PBEsol run on Ge2SiC (R3m), (11-20) surface, 7.1 Å film finished: work function φ = 4.39 eV
r2SCAN run on CoP2 (P21/c) finished: E_f = -0.53 eV/atom
LDA run on Hf2ZrGeO8 (P2/m), neutral Li interstitial, 24-atom cell, from the pure elements (remark: doubtful: it includes the strain energy of another functional's geometry) finished: E_f = -0.93 eV
PBEsol run on CoNiSi2 (No. 26) finished: DOS within ~0.4 eV of EF = 0.340 states/eV per atom
HSE06@PBE run on Ga2TeSe, 2D sheet finished: computed largest gap near EF = 1.945 eV, computed energy gap between occupied and unoccupied states = 1.945 eV
PBE+D4 run on In2CTe (No. 160), (11-20) face, slab thickness = 6.0 Å finished: electron affinity = 4.35 eV
PBE run on zinc-blende GaP, (1 1 0) face, slab thickness = 3.9 Å finished: computed electronic band gap = 1.94 eV; vs observed: bulk GaP (zinc blende, F-43m): band gap = 2.26 eV (indirect)
PBE run on GeSi3C3Sn (No. 156), (11-20) face, slab thickness = 5.1 Å finished: work function φ = 4.92 eV
PBE run on TaW3Ag (No. 8), (0 1 0) face, slab thickness = 9.1 Å finished: surface energy = 2.46 J/m2
PBE run on TiC (No. 194) finished: atomic volume = 12.1 A^3/atom; vs observed: TiC (Fm-3m): volume = 10.13 Å³/atom (diffraction)
PBE+D3 run on MgCd2Zn2Te5 (Imm2) finished: me* = 0.10 m0
RPBE run on WGe2 (No. 139), (1 1 0) face, slab thickness = 9.4 Å (remark: doubtful: it includes the strain energy of another functional's geometry) finished: surface energy = 1.49 J/m2
PBE run on Zr4PtPd3Si4 (Pm), V substituting for Zr (site 2 of 4), 1 in 8 finished: cell length a = 6.601 Å, lattice parameter b = 3.902 Å, length of lattice vector c = 7.593 Å, average distance from the dopant site to its 15 nearest neighbors = 3.023 Å, relative change in volume per atom = -1.711 %
PBEsol run on TaNbO5 (No. 26), Ru_Ta center, 1 out of 4 finished: net spin magnetization integrated over the cell = 1.002 μB, largest atomic spin magnetic moment = 0.572 μB
r2SCAN run on InAlB2P4 (No. 160), neutral Va_In center, 32-site supercell, all Δμ = 0 relative to the elemental phases finished: E_f = 0.27 eV
PET-OMAD-S (machine-learned potential) run on FeB-type TiSi (No. 62), (1 0 0) face, slab thickness = 13.1 Å finished: surface energy = 2.49 J/m2
rev-vdW-DF2 run on Sn2BiSb3Te8 (No. 6), 2D sheet, number of layers: 1 finished: average nearest-neighbor distance ⟨dNN⟩ = 3.066 Å, separation of the outermost nuclei along the surface normal = 11.23 Å, cell length a = 4.354 Å, lattice parameter b = 7.551 Å
HSE06@PBE run on MgCdZn2O4 (No. 156), neutral Va_O center (next to 1 Mg and 3 Zn), 32 atoms per supercell finished: computed largest gap near EF = 1.043 eV, computed energy gap between occupied and unoccupied states = 1.043 eV
HSE06@PBE run on rhombohedral MoS2, 2D sheet, 4L finished: computed min. direct gap = 2.154 eV
PBE0 run on Si2N2O (No. 36), (1 1 0) face, slab thickness = 18.8 Å finished: computed electronic band gap = 6.01 eV
PBE run on GaSb (No. 36), Sn_Sb center, doped with 12.5% tin and biaxially strained by -1% in the (10-10) plane finished: computed energy gap between occupied and unoccupied states = 0.000 eV
PBE run on GaTe, 2D sheet finished: cell length a = 4.130 Å, separation of the outermost nuclei along the surface normal = 5.024 Å
PBE+D3(BJ) run on Na4SSe (No. 123), (1 0 1) face, slab thickness = 15.3 Å finished: computed min. direct gap = 2.256 eV
r2SCAN run on IrNiGe2 (No. 11), (0 1 0) face, slab thickness = 7.2 Å finished: computed electronic band gap = 0.00 eV
PBE run on fluorite-type CoSi2, (1 1 1) face, slab thickness = 15.3 Å (remark: doubtful: it includes the strain energy of another functional's geometry) finished: surface energy = 1.52 J/m2
PBEsol run on MnReGe2 (No. 4) finished: atomic volume = 13.8 A^3/atom
PBE+D3(BJ) run on InGa3Te2Se2 (No. 156), Si_Ga center (next to 1 Ga and 3 Te), 8.33% Si-doped finished: cell length a = 3.997 Å, length of lattice vector c = 16.29 Å, average distance from the dopant site to its 4 nearest neighbors = 2.565 Å, relative change in volume per atom = -0.481 %
rev-vdW-DF2 run on AlInO3 (No. 194), (10-10) face, slab thickness = 5.7 Å finished: VBM depth below vacuum = 6.16 eV
MACE-MPA-0 (machine-learned potential) run on CoNiTe4 (P-3m1) finished: Voigt–Reuss–Hill shear modulus = 19.75 GPa, modulus of elasticity (Hill average) = 52.09 GPa, c11 = 112.7 GPa, c12 = 48.25 GPa, c13 = 27.99 GPa, c33 = 47.76 GPa
MACE-MPA-0 (machine-learned potential) run on VMn (Pm-3m) finished: atomic volume = 11.9 A^3/atom; vs observed: volume = 12.19 Å³/atom (diffraction)
MACE-MPA-0 (machine-learned potential) run on InAlS3 (No. 194), neutral Va_S center (3-fold site), 30-site supercell, all Δμ = 0 relative to the elemental phases finished: E_f = 3.14 eV
PET-OMat-S (machine-learned potential) run on MgCd2ZnTe4 (No. 82) finished: atomic volume = 34.1 A^3/atom